Computed values

hexagonal La2Pd2GeAs (P-6m2), external pressure of 2 GPa
functional: GGA-PBEsol
density of states within about 0.2 eV of the Fermi level: 0.593 states/eV per atom

trigonal RbLiCdF6 (P312)
functional: HSE03
density of states within about 0.2 eV of the Fermi level: 0.961 states/eV per atom

hexagonal BaNiS3 (P63/mmc)
functional: TASK
density of states within about 0.2 eV of the Fermi level: 0.167 states/eV per atom

La3Sb2Se (P-3m1)
functional: r²SCAN
density of states within about 0.2 eV of the Fermi level: 0.361 states/eV per atom
Drude plasma energy (mean over directions): 3.090 eV
Drude plasma energy (in the basal plane): 3.275 eV
Drude plasma energy (along c): 2.682 eV
resistivity times mean free path, ρλ (mean over directions): 30.52 10⁻¹⁶ Ω m²
resistivity times mean free path, ρλ (in the basal plane): 27.39 10⁻¹⁶ Ω m²

D03 Fe3Ge
functional: WC
density of states within about 0.2 eV of the Fermi level: 0.839 states/eV per atom
mean Fermi velocity: 3.345 10⁵ m/s
spin polarisation near the Fermi level: -26.53 %
largest spin moment on one atom: 2.528 μB
expt.: Fe3Ge (Pm-3m): ordered moment = 2.2 μB (for Fe, by magnetisation measurements)

ZrAu2Al (Fm-3m)
functional: AM05
density of states within about 0.2 eV of the Fermi level: 0.342 states/eV per atom
mean Fermi velocity: 7.044 10⁵ m/s

orthorhombic HfZr3CN2 (Imm2), at the lattice parameters of HfNb3CN2
functional: r2SCAN+SOC
density of states within about 0.2 eV of the Fermi level: 0.593 states/eV per atom

Sc2TiZn (P4/mmm)
functional: mBEEF
density of states within about 0.2 eV of the Fermi level: 0.899 states/eV per atom
mean Fermi velocity: 2.330 10⁵ m/s